Calculated properties

lead metatantalate (P4/mmm)
functional: DFT (PBEsol)
remark: doubtful
m_h* (harmonic average over directions): 1.210 mₑ

stannic oxide (Pbca)
functional: DD-PBE0
calculated minimum direct band gap: 3.486 eV
lab value: SnO2 (P42/mnm): band gap 3.6 eV (bulk)

KAgC2N2 (R-3m)
functional: RS-DDH
calculated VBM–CBM gap: 6.47 eV

Ta2TiSi3C6 (P3m1), biaxial ε_∥ = +3%, (11-20) plane
functional: r2SCAN meta-GGA
mean atomic volume: 12.6 Å3/atom

Li2Al2SeS3 (Fmm2), P1 ordering, 67% unlike pairs
functional: r2SCAN meta-GGA
mean atomic volume: 20.2 Å3/atom

Co9Cu5 (Amm2), +1.2% biaxial strain in the (001) plane
functional: SevenNet-0 (machine-learned potential)
elastic strain energy: 1.913 meV/atom
average in-plane stress (tensile positive): 2.219 GPa

GePb5C2 (Pm)
functional: DFT (PBEsol)
ρ_calc: 8.816 g cm⁻³
⟨d_NN⟩: 2.325 Å
cell parameter a: 8.003 Å
lattice parameter b: 3.406 Å
lattice constant c: 8.540 Å
β angle of the conventional unit cell: 113.6 degrees

HfZrPt12In2 (I4/mmm), biaxial ε_∥ = +3%, (110) plane
functional: HSE06 hybrid DFT
DOS within ~0.4 eV of E_F: 0.372 states/eV per atom
elastic strain energy: 18.99 meV/atom
average in-plane stress (tensile positive): 6.030 GPa

CrPt2In (P4/mmm), biaxial ε_∥ = +1.2%, (001) plane
functional: r2SCAN meta-GGA
net spin moment: 0.00 μB per atom

Mg4Nb4FeRu3Ni4 (P-43m)
functional: r2SCAN meta-GGA
cell parameter a: 6.122 Å
ρ_calc: 7.689 g cm⁻³
⟨d_NN⟩: 2.632 Å

Sn5S6Te4 (P3m1), biaxial ε_∥ = -1.6%, (0001) plane
functional: HSE06+D3(BJ)
DOS within ~0.4 eV of E_F: 0.206 states/eV per atom

SrCu2Se4 (I41/a), +1.2% biaxial strain in the (001) plane
functional: r2SCAN meta-GGA
lattice strain perpendicular to the (001) planes: -0.954 %

MnIrCoSn (F-43m)
functional: r2SCAN meta-GGA
net spin moment: 1.27 μB per atom

BaTeCl (C2/m)
functional: HSE06 hybrid DFT
mean atomic volume: 34.9 Å3/atom

MgAg2SnS4 (P-42m)
functional: r2SCAN meta-GGA
formation energy from the elements: -0.66 eV/atom

phosphorus (Pa-3)
functional: rev-vdW-DF2
mean atomic volume: 33.2 Å3/atom
lab value: P (Cmce): volume 19.03 Å³/atom (293 K, diffraction)